{"formula": "EuZnGaO4", "sg": "#160", "xc": "r2SCAN meta-GGA", "remark": "the magnetic order is undecided", "largest atomic moment [μB]": 5.95, "magnetisation [T]": 0.79, "lead of parallel spins over the best other order [meV per magnetic atom]": 0.0}
{"formula": "YbCrSb", "sg": "#129", "xc": "r2SCAN+rVV10", "formation energy [eV per atom]": -0.69}
{"formula": "Ru3IrSi2", "sg": "#123", "xc": "DFT (PBE)", "shear modulus [GPa]": 144, "Young's modulus [GPa]": 368}
{"formula": "K2FeN2", "sg": "I4/mmm", "xc": "r2SCAN meta-GGA", "largest atomic moment [μB]": 1.49, "magnetisation [T]": 0.00, "lead of parallel spins over the best other order [meV per magnetic atom]": -195}
{"formula": "SrPt3P", "sg": "#129", "xc": "r2SCAN meta-GGA", "density [g/cm³]": 12.68, "energy above competing phases [meV/atom]": -31, "cohesive energy [eV/atom]": 5.38, "states at Fermi level [per eV per atom]": 0.44}
{"formula": "manganous fluoride", "sg": "#62", "xc": "r2SCAN+U+rVV10", "volume [Å³ per atom]": 13.6, "observed": "MnF2 (P42/mnm): volume 13.10 Å³/atom (diffraction)"}
{"formula": "NiHfN", "sg": "#129", "xc": "DFT (PBE)", "density [g/cm³]": 11.79, "energy above competing phases [meV/atom]": 11, "cohesive energy [eV/atom]": 6.58, "states at Fermi level [per eV per atom]": 0.59}
{"formula": "CeRe2SiC", "sg": "#63", "xc": "r2SCAN meta-GGA", "volume [Å³ per atom]": 16.0}
{"formula": "CeOsZn11", "sg": "#12", "xc": "DFT (PBE)", "magnetic moment [μB per atom]": 0.00}
{"formula": "ordered K0.5Na0.5BiO2", "sg": "#5", "xc": "r2SCAN meta-GGA", "density [g/cm³]": 6.33, "energy above competing phases [meV/atom]": 23, "cohesive energy [eV/atom]": 3.70}
{"formula": "BaCdSi", "sg": "#109", "xc": "r2SCAN meta-GGA", "magnetic moment [μB per atom]": 0.00}
{"formula": "Ca2MnCuSi2", "sg": "#129", "xc": "r2SCAN meta-GGA", "magnetic moment [μB per atom]": 0.00}
{"formula": "potassium metaarsenate", "sg": "#20", "xc": "HSE06 hybrid DFT", "formation energy [eV per atom]": -1.55}
{"formula": "strontium hydroxide bromide", "sg": "#12", "xc": "r2SCAN meta-GGA", "magnetic moment [μB per atom]": 0.00}
{"formula": "CoNiAl2", "sg": "#123", "xc": "r2SCAN meta-GGA", "shear modulus [GPa]": 113, "Young's modulus [GPa]": 279}
{"formula": "Ti5SiBi2", "sg": "I4/mcm", "xc": "r2SCAN meta-GGA", "volume [Å³ per atom]": 18.2}